Simulation summary

| formula | space group | method | remark | result | experiment |
|---|---|---|---|---|---|
| hcp Ni | P6$_{3}$/mmc | DFT (r2SCAN) | - | max. atomic moment 0.79 μB; saturation magnetization 0.80 T; abs(P(E$_{F}$)) 81 %; FM stabilisation energy against the most favourable competing order 38.8 meV per magnetic atom | Ni (Fm-3m): saturation magnetisation 0.609 T (300 K); Ni (fcc, Fm-3m): ordered moment 0.6 μB (for Ni, 0 K, neutron diffraction) |
| LiCrO2 | Fd-3m | r2SCAN+U | - | max. atomic moment 2.41 μB; saturation magnetization 0.00 T; FM stabilisation energy against the most favourable competing order -45 meV per magnetic atom | LiCrO2 (R-3m): ordered moment 2.68 μB (for Cr, give or take 0.13) |
| K2MnCl6 | Fm-3m | r2SCAN+U | - | max. atomic moment 3.17 μB; saturation magnetization 0.00 T; FM stabilisation energy against the most favourable competing order -3.7 meV per magnetic atom | - |
| Fe$_{2}$OF$_{3}$ | C2/m | r2SCAN+rVV10 | - | max. atomic moment 3.61 μB; saturation magnetization 0.02 T; abs(P(E$_{F}$)) 23 %; FM stabilisation energy against the most favourable competing order -171 meV per magnetic atom | - |
| CsTi$_{2}$F$_{7}$ | P4/mmm | DFT (r2SCAN) | the magnetic order is undecided | max. atomic moment 0.77 μB; saturation magnetization 0.14 T; FM stabilisation energy against the most favourable competing order 0.0 meV per magnetic atom | - |
| MnBiAs$_{2}$ | Fd$\bar{3}$m | DFT (r2SCAN) | - | max. atomic moment 4.04 μB; saturation magnetization 0.53 T; abs(P(E$_{F}$)) 66 %; FM stabilisation energy against the most favourable competing order 79 meV per magnetic atom | - |
| Ru$_{2}$MnSb | P4/mmm | DFT (r2SCAN) | - | max. atomic moment 3.81 μB; saturation magnetization 0.00 T; abs(P(E$_{F}$)) 0.0 %; FM stabilisation energy against the most favourable competing order -10.3 meV per magnetic atom | Ru2MnSb (Fm-3m): ordered moment 4.4 μB (for Mn, neutron diffraction) |
| CrVO4-type FePO$_{4}$ | - | r2SCAN+rVV10 | - | max. atomic moment 3.89 μB; saturation magnetization 0.00 T; FM stabilisation energy against the most favourable competing order -37 meV per magnetic atom | FePO4 (Pnma): ordered moment 4.15 μB (for Fe, at 2 K, by neutron diffraction, on a powder) |